Simulation summary

As measured, Fe2C (Pnnm) has a = 4.318 Å (nanostructure, quoted experiment, on the paper's own axes). As measured, unstrained Fe2C (phase not stated) has a density of 7.16 g/cm³ (X-ray density). With PBEsol, we obtain for Fe2C in Pnnm (+1.5% biaxial strain in the (100) plane) a lattice parameter a of 4.188 angstrom, a cell parameter along the b axis of 4.712 angstrom, a cell length c of 2.846 angstrom, a theoretical density of 7.316 g/cm3, a mean NN distance of 1.915 angstrom and a minimum distance from C to its nearest neighbors of 1.915 angstrom.
Calculations on SnSi₂GeO₈ in C2 with LDA yield an average electron effective mass of 0.54 m_0.
With r2SCAN, we obtain for Y4Bi3Sb in Pm-3m (+1.5% shear strain between [110] and [001]) a lowest zone-centre optic mode frequency (negative when imaginary) of 52.26 cm⁻¹.
Calculations on W₃MoO₁₂ in Amm2 (+2.4% uniaxial strain along [010], other dimensions held) with PBE (remark: doubtful) yield an average electron effective mass of 0.24 m_0.
Calculations on ScNi₅ in P6/mmm with r2SCAN yield a magnetization M of 0.3 Bohr magnetons per atom.
Calculations on HgGe₂Br₆ in P3̄m1 with vdW-DF yield an average electron effective mass of 0.65 m_0.
Calculations on InGa₂As₃ in Cm with PBE yield a volume per atom of 26 Å^3/atom.
Calculations on Sr₂HfTiO₆ in Amm2 (+1.5% shear strain between [001] and [100]) with PBEsol yield an average electron effective mass of 2.25 m_0.
Calculations on MgCo2 in P63/mmc (spins ferromagnetic) with WC yield a density of electronic states g(E) within roughly 0.4 eV on either side of the Fermi level of 1.176 states/eV per atom, a spin polarization near EF of -39.20 % and a max. atomic spin moment ms of 1.126 μ_B.
Calculations on Na₂ClBr in R3̄m (-1% biaxial strain in the (10-10) plane) with PBE0@PBE yield a calculated band gap of 6.1 eV.
With PBEsol, we obtain for NbSiO₄ in I4₁md (on the lattice of SiGeO4) (remark: doubtful: a missing or small moment may come from starting with too little spin, or none) a density of electronic states g(E) within roughly 0.4 eV on either side of the Fermi level of 0.329 states/eV per atom.
With PET-MAD-S 1.6+D3(BJ) (machine-learned potential), we obtain for Al₂B₄N₅P in Amm2 a volume per atom of 13 Å^3/atom.
With PBE, we obtain for KLaTi2O6 in Amm2 a calculated smallest direct gap of 2.579 eV.
Calculations on V₆SiAs in Pm3̄ with PET-OMAD-S (machine-learned potential) yield a volume per atom of 13 Å^3/atom.
Experimentally, NiS (R3m) at ambient pressure has a volume of 14.02 Å³/atom (diffraction). With PBEsol, we obtain for NiS in P4/nmm (at 2 GPa) a volume per atom of 15 Å^3/atom.
With PBEsol, we obtain for Ge3Si2C in Imm2 (at 5 GPa) a density of electronic states g(E) within roughly 0.2 eV on either side of the Fermi level of 0.096 states/eV per atom.
Calculations on HfWN₂ in P6̄m2 (at 4 GPa) with SevenNet-0 (machine-learned potential) yield a volume per atom of 10 Å^3/atom.
With PBEsol, we obtain for Y₃ErNi₄Sb₄ in P4̄3m a volume per atom of 21 Å^3/atom.
With WC, we obtain for MgZn₂Se₃ in Imm2 (+3% uniaxial strain along [001]) a volume per atom of 24 Å^3/atom.
With PBEsol, we obtain for Ba₂HfPbO₆ in P4/mmm a calculated band gap of 0.6 eV.
With PBE+D3(BJ), we obtain for TiMo₂ReS₈ in Imm2 (-0.5% uniaxial strain along [100]) a volume per atom of 17 Å^3/atom.
In experiments on WP2 (C2/m) at ambient pressure, the volume is 14.60 Å³/atom (diffraction). Calculations on monoclinic WP₂ (at 1.5 GPa) with r2SCAN yield a volume per atom of 15 Å^3/atom.
Calculations on Mg3Co5O8 in P3m1 with PBEsol (remark: not the ground state) yield a formation energy from the elements of -1.4 eV per atom.
With SevenNet-l3i5 (machine-learned potential), we obtain for double perovskite Cs₂CuBiCl₆ (at 8 GPa) a volume per atom of 25 Å^3/atom.